DFT results

- tetragonal EuBa₃H₄Cl₄ (space group I4mm, #107): PET-OMat-S (machine-learned potential) modulus of rigidity (Hill average) 17.77 GPa, VRH Young's modulus 45.07 GPa, highest Γ-point phonon frequency of the simulation cell 888.3 cm^-1, energy relative to the composition-weighted average of EuHCl and BaHCl in their P4/nmm forms 15.84 meV atom⁻¹, VRH Poisson's ratio 0.268, polycrystalline P-wave velocity 3.601 km s⁻¹
- monoclinic CrCuO₄ (space group C2/c, #15), neutral O vacancy defect (site 2 of 2), 36-atom simulation cell: r²SCAN density of states within about 0.4 eV of the Fermi energy 0.190 states/eV per atom, spin polarization around the Fermi energy -30.39 %, total magnetization of the cell 3.894 Bohr magnetons, max. atomic spin moment ms 0.555 Bohr magnetons
- tetragonal Ga₇PdY₂ (space group P4̄m2, #115), Al dopant on a Ga site (site 2 of 5), substitution level 1/28: r²SCAN cell parameter a 4.172 Å, c 10.67 Å, average bond length at the dopant site (4 nearest neighbors) 2.573 Å, ΔV/V (per-atom volumes) -0.112 %
- tetragonal Al₄Ni₃Pt (1 0 0) surface (space group I4/mmm, #139), 10.3 Å slab: PBEsol surface energy per unit area 1.7 J/m2
- CaTiIr2Ge (space group I-4m2): PET-OMAD-S (machine-learned potential) heat of formation -0.7 eV atom⁻¹
- MnP-type NiSi (space group Pnma), (001) surface, 13.8 Å film: r²SCAN work function 4.5 eV; vs experiment: NiSi (Pnma): work function 4.82 eV
- tetragonal Fe₂WV (space group P4/mmm, #123): PBEsol elastic Debye temperature θD 473.1 K
- o-SiP₂ (space group Pnma, #62), sheet, 1-layer slab: EV93 mh* (harmonic average over directions) 1.614 m₀
- monoclinic Sn₂Ge₄SeTe₅ (space group Pm, #6), Ga dopant on a Ge site (next to 6 Te), substitution level 1/8: r²SCAN theoretical occupied-unoccupied gap 0.000 eV
- monoclinic Ga₅Rh₂ (0 0 1) surface (space group C2/c, #15), 7.1 Å slab: HSE06 work function 4.3 eV
- La5Cu4Zn (space group P4/mmm): r²SCAN+rVV10 density of states within about 0.2 eV of the Fermi energy 0.862 states/eV per atom
- tetragonal Al₂CoFe (space group I4₁/amd, #141): TM density of states within about 0.4 eV of the Fermi energy 0.708 states/eV per atom, spin polarization around the Fermi energy -41.24 %, max. atomic spin moment ms 0.469 Bohr magnetons
- MgBeHg8S4Se6 (space group C2): HSE06 theoretical E_gap 0.6 eV
- HfRhGe (space group P31m), Zn substituting for Ge (next to 3 Hf and 6 Rh), 1 in 9: r²SCAN cell parameter a 6.583 Å, c 3.902 Å, average bond length at the dopant site (9 nearest neighbors) 2.623 Å, ΔV/V (per-atom volumes) -0.181 %
- orthorhombic GaInP₂ (0 1 0) surface (space group Pmc2₁, #26), 13.9 Å slab: HSE06 theoretical E_gap 1.8 eV; vs experiment: bulk Ga0.5In0.5P (alloy, F-43m): band gap 1.98 eV
- TiTa₃C₄, (11-20) film, thickness ≈ 8 Å, indexed as {110} in the underlying cubic cell, W substituted for the outermost Ta: PBEsol+DMFT highest long-lived on-site d-electron moment in the paramagnetic (PM) phase 0.135 Bohr magnetons, max. instantaneous d moment 1.535 Bohr magnetons, quasiparticle mass renormalisation 1.028
- tetragonal Co₂FeW (space group P4/mmm, #123): r²SCAN density of states within about 0.4 eV of the Fermi energy 0.760 states/eV per atom
- beta-PtO₂ (space group Pnnm, #58): HSE06 theoretical max. energy gap near EF 1.866 eV, theoretical occupied-unoccupied gap 1.866 eV; vs experiment: PtO2 (P-3m1): band gap 1.8 eV (nanostructure, quoted from Jin et al.)
- rhombohedral Bi₂PoSe₂ (space group R3m, #160): PET-MAD-S 1.6+D3(BJ) (machine-learned potential) compression modulus 35 GPa
- tetragonal La₄AsTe₇ (space group P4̄m2, #115), neutral H interstitial defect, 24-atom host supercell, chemical potentials taken from the elemental phases: PBEsol E_f 1.1 eV
- tetragonal ZrHf₂Mg (1 1 0) surface (space group P4mm, #99), 4.4 Å slab: r²SCAN mean nearest-neighbour (NN) spacing 2.948 Å, film thickness measured between the outermost atomic centers 2.046 Å, shortest interatomic distance d_min 2.928 Å
- tetragonal CdY₂Ge₂ (space group P4/mbm, #127), Zn dopant on a Cd site, substitution level 1/6: HSEsol density of states within about 0.4 eV of the Fermi energy 0.237 states/eV per atom
- hexagonal GaInO₃: HSEsol theoretical max. energy gap near EF 3.410 eV, theoretical occupied-unoccupied gap 3.410 eV; vs experiment: GaInO3 (β-Ga2O3 type, C2/m): band gap 3.3 eV (approximate)
- triclinic SnSi₅C₂Ge₄ (space group P1, #1), neutral Si vacancy defect (site 3 of 5), 24-atom host supercell, chemical potentials taken from the elemental phases: PET-OMat-S (machine-learned potential) E_f 1.3 eV
- tetragonal InCu (space group P4/mmm, #123): SevenNet-0 (machine-learned potential) (remark: doubtful: it relaxed to a cell whose proportions differ from the given one's by over 8%) compression modulus 80 GPa
- trigonal PtSnHfS₆ (space group P312, #149): rVV10 volume per atom 23 Å3/atom
- α-Co (0001) surface (space group P6₃/mmc, #194), 6.0 Å slab: r²SCAN magnetization M 1.8 μ_B/atom
- tetragonal Ag₃Y₂Ba (space group P4/mmm, #123): PET-OMat-S (machine-learned potential) modulus of rigidity (Hill average) 19.27 GPa, VRH Young's modulus 50.56 GPa, c11 67.36 GPa, c12 32.64 GPa, c13 33.00 GPa, c33 71.30 GPa
- monoclinic Zn₂Cd₃MgO₆ (space group Pm, #6), Fe dopant on a Zn site (site 1 of 2), substitution level 1/4: PBEsol energy of substitution 0.9 eV
- rhombohedral AuBa₂O₂Br (112̄0) surface (space group R3̄m, #166), 8.6 Å slab: r²SCAN+D4 surface energy per unit area 0.6 J/m2
- gamma-MoCuO₄: vdW-DF-C09 max. atomic spin moment ms 0.514 Bohr magnetons
- Mg2Zn2Se3Te (space group Cm), (010) surface, 10.4 Å film: r²SCAN+D3(BJ) surface energy per unit area 0.6 J/m2